First-principles data

Compound; Space group; Case; Method; Remark; Result; lab value
MoAl; Cmmm; -; DFT-LDA; -; "mean density of states in a window of roughly ±0.2 eV centred on EF 0.547 states/eV per atom; average Fermi velocity 6.296 10⁵ m/s"; -
Pb2Si3C2Ge3; R3m; -; DFT-LDA; -; mean density of states in a window of roughly ±0.2 eV centred on EF 0.194 states/eV per atom; -
Ru2PtNiAl4; P4/mmm; fixed Co2PtNiAl4 cell; DFT (PBEsol); -; mean density of states in a window of roughly ±0.2 eV centred on EF 0.426 states/eV per atom; -
SbGa3AlP5; R3m; -; DFT (PBEsol); -; mean density of states in a window of roughly ±0.2 eV centred on EF 0.338 states/eV per atom; -
Fe3PtPd; P4mm; -; r2SCAN meta-GGA; -; "mean density of states in a window of roughly ±0.2 eV centred on EF 0.547 states/eV per atom; spin polarization P close to the Fermi level -57.96 %; highest spin moment of any atom 3.331 μB"; -
WVS2Te2; -; nanosheet, fixed WMoS2Te2 cell; r2SCAN meta-GGA; -; "mean density of states in a window of roughly ±0.2 eV centred on EF 0.345 states/eV per atom; spin polarization P close to the Fermi level -40.21 %; highest spin moment of any atom 0.761 μB"; -
TaSi3C2Ge2; Cm; -; LAK; -; mean density of states in a window of roughly ±0.2 eV centred on EF 0.155 states/eV per atom; -
CoAg; P-6m2; -1.2% [11-20] uniaxial strain; DFT-LDA; -; "mean density of states in a window of roughly ±0.2 eV centred on EF 1.331 states/eV per atom; average Fermi velocity 2.600 10⁵ m/s; spin polarization P close to the Fermi level -76.28 %; highest spin moment of any atom 1.627 μB; total energy per atom referenced to zero strain 1.082 meV/atom; σ (uniaxial, tension positive) -2.297 GPa"; -
TiInN2; C2/m; -; DFT (PBEsol); -; mean density of states in a window of roughly ±0.2 eV centred on EF 0.414 states/eV per atom; -
Co; Im-3m; -; DFT-LDA; -; "mean density of states in a window of roughly ±0.2 eV centred on EF 1.496 states/eV per atom; average Fermi velocity 3.146 10⁵ m/s; spin polarization P close to the Fermi level -81.33 %; highest spin moment of any atom 1.744 μB; ΔE vs. HCP 125.1 meV/atom"; Co (Im-3m): ordered moment = 1.7 μB (film, for Co)
hexagonal Ce3Al; -; -; DFT (PBE); -; "mean density of states in a window of roughly ±0.2 eV centred on EF 3.354 states/eV per atom; spin polarization P close to the Fermi level 32.39 %; highest spin moment of any atom 0.438 μB"; -
InGaSe3; R32; -; DFT (PBE); doubtful; mean density of states in a window of roughly ±0.2 eV centred on EF 0.026 states/eV per atom; -